DFT results

When CuGaO2 (P-6m2) is calculated with MACE-MPA-0 (machine-learned potential), the lowest optical phonon at the zone centre (negative if imaginary) is 92.39 cm⁻¹.
We ran GW (G₀W₀@PBE) on ScAlGa₂N₄ (Pm) (strained +5.4% in shear between [001] and [100]) and found that its computed band gap is 3.84 eV.
When ordered Na₀.₇₅Li₀.₂₅S (P3̄m1) (ε_biax = +1.2% in the (0001) plane) is calculated with SevenNet-l3i5+D3(BJ) (machine-learned potential), the volume is 19.7 Å³/atom.
We ran PBE on niobium(V) oxide (I4/mmm) (under 1.5 GPa pressure) and found that its volume is 18.9 Å³/atom. In the lab, Nb2O5 (C2/c) at ambient pressure shows a volume of 11.91 Å³/atom (diffraction).